Calculated properties

Experiment gives Pd (Fm-3m) a volume of 14.71 Å³/atom (diffraction).
Task: estimate the r2SCAN meta-GGA result for Pd (Fm-3m).
Answer: average volume per atom 15.0 A^3/atom

Q: What does DFT (PBE) give for GaAl2P2As (Cm, monoclinic)?
A: The formation energy from the elements is -0.51 eV per atom.